First-principles data

DFT (PBEsol) gives Zr6CN5 (C2/m) a lattice constant a of 5.604 Å, a lattice constant b of 9.700 Å, a lattice constant c of 5.604 Å, a density of 7.275 g/cm³, a mean distance to the nearest neighbour of 2.276 Å and a β of the conventional cell of 109.4 °. optB88-vdW gives TaSnSe₄ (P-3m1) ((0001) biaxial strain, ε = -3%) a density of states within about 0.2 eV of the Fermi level of 0.347 states/eV per atom, an energy relative to the unstrained cell of 20.30 meV/atom and a mean in-plane stress, positive in tension of -4.603 GPa. GW (G₀W₀@PBE) gives BeSc₂P₂S (P-6m2) a calculated band gap of 1.36 eV. PET-OMat-S (machine-learned potential) gives GeSi2O6 (C2) (+2% uniaxial strain along [100]) a lowest optical phonon at the zone centre (negative if imaginary) of 113.5 cm⁻¹. DFT (r2SCAN) gives Ba₂TiPbO₆ (P4/mmm) (at 4 GPa) a calculated band gap of 0.71 eV. DFT (PBEsol) gives Ce3TiO8 (C2/m) a density of 6.806 g/cm³, a mean distance to the nearest neighbour of 2.180 Å, a lattice constant a of 12.19 Å, a lattice constant b of 3.779 Å, a lattice constant c of 6.397 Å and a β of the conventional cell of 99.27 °. PBE+D3(BJ) predicts that monoclinic MoTe₂ has a density of states within about 0.4 eV of the Fermi level of 0.368 states/eV per atom. DFT (PBEsol) predicts that anatase-type SnO₂ (ε_biax = +2.4% in the (001) plane, all other strains zero) (remark: doubtful) has a hole mass (harmonic mean over directions) of 3.015 m_e. PET-OMAD-S+D3(BJ) (machine-learned potential) gives β-quartz SiO₂ (remark: without LO-TO splitting) a highest zone-center phonon of 1176 cm-1. In experiments on SiO2 (P42/mnm), the highest zone-centre phonon is 966.2 cm⁻¹ (Raman). PET-MAD-S 1.6 (machine-learned potential) gives LiGa₂ (P6/mmm) a bulk modulus of 49 GPa. SevenNet-l3i5 (machine-learned potential) predicts that InGaZnO₄ (R3m) ((0001) biaxial strain, ε = -1.2%) has an energy relative to the unstrained cell of 2.793 meV/atom and a mean in-plane stress, positive in tension of -3.144 GPa. DFT (PBE) predicts that LiFe₆SnGe₃ (R3m) has a density of states within about 0.4 eV of the Fermi level of 0.758 states/eV per atom, a spin polarisation near the Fermi level of -34.40 % and a largest spin moment on one atom of 2.138 μB. SevenNet-0 (machine-learned potential) predicts that ordered Ge₁.₅Si₁.₅N₄ (R-3m) has a shear modulus (Hill average) of 158.5 GPa, a Young's modulus (Hill average) of 400.1 GPa, an elastic constant C11 of 546.6 GPa, an elastic constant C12 of 183.4 GPa, an elastic constant C13 of 125.7 GPa and an elastic constant C33 of 563.6 GPa. DFT (r2SCAN) gives ordered Sn₀.₅GeSi₁.₅N₄ (C2) ((001) biaxial strain, ε = -1.6%) a volume of 10.7 Å³/atom. DFT (PBE) predicts that CdMnTi₂O₆ (R3) (+1.2% shear, axes [11-20] and [0001]) has a mean distance to the nearest neighbour of 1.945 Å, a shortest distance from Ti to its first shell of neighbours of 1.882 Å and a longest distance from Ti to its first shell of neighbours of 2.131 Å. DFT (r2SCAN) predicts that C15 ZrFe₂ (Fd-3m) has a density of states within about 0.2 eV of the Fermi level of 0.574 states/eV per atom, a spin polarisation near the Fermi level of 5.85 %, a shear modulus (Hill average) of 85.70 GPa, a Young's modulus (Hill average) of 212.2 GPa, an elastic constant C11 of 232.4 GPa and an elastic constant C12 of 86.32 GPa. Experimentally, ZrFe2 (Fd-3m) has a shear modulus of 75.6 GPa (longitudinal and transverse sound velocities) and a Young's modulus of 186 GPa (polycrystal, sound velocities). MACE-MPA-0 (machine-learned potential) gives Ga₂AlAs₃ (P3m1) a volume of 23.5 Å³/atom. r2SCAN+SOC predicts that Li₃Au (Fm-3m) has a density of states within about 0.2 eV of the Fermi level of 0.289 states/eV per atom and a mean Fermi velocity of 7.566 10⁵ m/s. DFT (PBE) gives a two-dimensional structure of InI₃ (remark: doubtful) an electron effective mass of 1.61 m_e. r2SCAN+D3(BJ) predicts that SnPtSe₄ (P3m1) has a calculated band gap of 0.28 eV. MACE-MPA-0+D3(BJ) (machine-learned potential) gives Li2Mg2CO (R3m) (at 3 GPa) a volume of 10.6 Å³/atom. DFT (r2SCAN) gives InGaMgO₄ (R3m) a calculated smallest direct gap of 3.129 eV. SCAN gives TiNbGe4 (F222) (at 10 GPa) a calculated band gap of 0.00 eV. DFT (PBEsol) gives Nb₂CrSe₄ (C2/m) ([100] axis strained uniaxially by +1%) (remark: doubtful) a volume of 18.0 Å³/atom. Experimentally, unstrained Nb2CrSe4 (C2/m) has a volume of 19.17 Å³/atom (diffraction).